DFT results

| Compound | Space group | Case | Theory | Remark | Result | observed |
|---|---|---|---|---|---|---|
| monoclinic Ge2 In1 O7 Y1 | C2, no. 5 | - | AM05 | - | hole mass (harmonic mean over directions) 1.427 m_e | - |
| monoclinic S1 Se1 Te2 Zn4 | Cm, no. 8 | - | LDA | - | volume 23.7 Å³/atom | - |
| orthorhombic As2 Ga5 P3 | Imm2, no. 44 | - | LDA | - | electron effective mass 0.07 m_e | - |
| monoclinic O8 Si3 Sn1 | C2/m, no. 12 | - | r2SCAN | - | density 5.227 g/cm³; mean distance to the nearest neighbour 1.801 Å; lattice constant a 8.560 Å; lattice constant b 5.655 Å; lattice constant c 4.346 Å; β of the conventional cell 91.70 ° | - |
| VW | Fd-3m | +1.5% biaxial strain in the (111) plane | PBEsol | without LO-TO splitting | highest zone-center phonon 288 cm-1 | - |
| trigonal S2 Sn1 Te2 Zr1 | P3m1, no. 156 | - | rVV10 | - | lowest optical phonon at the zone centre (negative if imaginary) 21.18 cm⁻¹ | - |
| Ti2In | Cmcm | -0.75% biaxial strain in the (001) plane | HSE06 | - | computed band gap 0.00 eV | - |
| tetragonal Cl2 Cs2 I2 Sn1 | I4/mmm, no. 139 | +0.8% biaxial strain in the (100) plane | HSE06 | - | computed band gap 2.18 eV | unstrained Cl2 Cs2 I2 Sn1 (I4/mmm): optical gap 2.62 eV (powder, diffuse reflectance) |
| orthorhombic Ag1 Au1 In1 Pd1 | Pmmm, no. 47 | - | MACE-MPA-0 (machine-learned potential) | - | shear modulus (Hill average) 28.59 GPa; Young's modulus (Hill average) 78.72 GPa; Poisson's ratio (Hill average) 0.377; longitudinal speed of sound in a polycrystal 3.447 km/s; transverse speed of sound in a polycrystal 1.532 km/s; elastic Debye temperature 196.7 K | - |
| cubic Ge1 Pt1 Zr1 | F-43m, no. 216 | at 3 GPa | PBEsol on HSE06 bands with spin–orbit coupling | - | electron mobility at 300 K (mean over directions) 67.49 cm²/(V s); hole mobility at 300 K (mean over directions) 185.0 cm²/(V s) | - |
| cubic Ag3 Ta1 Te4 | P-43m, no. 215 | - | PET-OMat-S (machine-learned potential) | - | bulk modulus 17 GPa | - |
| tetragonal C1 Gd1 Sn1 | P4/nmm, no. 129 | on the lattice of GdSnO | r2SCAN | - | magnetic moment 2.27 μB/atom | - |
| Zn3Sb6SeS2 | Cm | - | HSE06+D3(BJ) | - | formation energy -0.30 eV/atom | - |
| alpha-rhombohedral B | - | - | PET-OMat-S (machine-learned potential) | without LO-TO splitting | highest zone-center phonon 1198 cm-1 | - |
| tetragonal Cd1 P1 Rb1 | P4/nmm, no. 129 | - | r2SCAN | without LO-TO splitting | highest zone-center phonon 247 cm-1 | - |
| rhombohedral Ge3 Se2 Sn1 Te2 | R3m, no. 160 | - | r2SCAN | doubtful: it includes the strain energy of another functional's geometry | formation energy -0.14 eV/atom | - |
| rhombohedral Cr1 Hf2 N1 | R-3m, no. 166 | - | PET-OMat-S (machine-learned potential) | - | shear modulus (Hill average) 63.73 GPa; Young's modulus (Hill average) 162.4 GPa; elastic constant C11 234.9 GPa; elastic constant C12 59.32 GPa; elastic constant C13 53.86 GPa; elastic constant C33 275.3 GPa | - |
| Cu2GeS2Se | Imm2 | +1% biaxial strain in the (001) plane | MACE-MPA-0 (machine-learned potential) | without LO-TO splitting | highest zone-center phonon 322 cm-1 | - |
| trigonal Al8 Y1 Zr3 | P3m1, no. 156 | - | r2SCAN | - | formation energy -0.59 eV/atom | - |
| NbCoGa2 | P4/mmm | on the lattice of VCoGa2 | HSE06 | - | computed band gap 0.00 eV | - |
| monoclinic Br1 C3 N1 | P2_1/m, no. 11 | at 1 GPa | HSE06+D3 | - | volume 18.3 Å³/atom | - |
| SrHOBr | P63mc | - | SevenNet-0 (machine-learned potential) | - | lowest optical phonon at the zone centre (negative if imaginary) 33.87 cm⁻¹ | - |
| orthorhombic Ge2 Sn3 | Imm2, no. 44 | at 0.5 GPa | PET-OMat-S (machine-learned potential) | - | lowest optical phonon at the zone centre (negative if imaginary) 35.85 cm⁻¹ | - |
| hexagonal Bi1 Cl1 Te1 | P6_3mc, no. 186 | - | PBEsol+D3 | - | computed smallest direct gap 1.157 eV | band gap 0.77 eV (an absorption edge that doping may raise slightly, at 5 K, by infrared transmission, on thin flakes) |
| MoPt3 | I4/mmm | - | r2SCAN | - | density of states within about 0.2 eV of the Fermi level 0.717 states/eV per atom; mean Fermi velocity 4.585 10⁵ m/s | - |
| cubic Ca6 O1 Sn2 | Fm-3m, no. 225 | - | HSE06 | - | lattice constant a 9.862 Å; density 3.420 g/cm³; mean distance to the nearest neighbour 2.648 Å | - |
| rhombohedral Bi2 Hf1 O6 Sr1 | R3, no. 146 | at 9 GPa | SevenNet-l3i5 (machine-learned potential) | - | lowest optical phonon at the zone centre (negative if imaginary) 97.38 cm⁻¹ | - |
| orthorhombic Al1 In1 Se2 Sr1 Te2 | Pnc2, no. 30 | - | r2SCAN+D3(BJ)-ATM | - | volume 31.7 Å³/atom | - |
| monoclinic I4 In1 Y1 | C2/m, no. 12 | - | rVV10 | - | bulk modulus 14 GPa | - |
| rhombohedral O12 Sc6 W1 | R-3, no. 148 | - | HSE06 | - | computed band gap 4.79 eV | - |
| tetragonal Cu4 Y1 Zn2 | I4/mmm, no. 139 | +2.25% biaxial strain in the (001) plane, other dimensions held | r2SCAN | - | lowest optical phonon at the zone centre (negative if imaginary) 91.27 cm⁻¹ | - |
| cubic Au1 Hf1 Li2 | F-43m, no. 216 | on the lattice of HfAuZn2 | SevenNet-l3i5 (machine-learned potential) | without LO-TO splitting | highest zone-center phonon 310 cm-1 | - |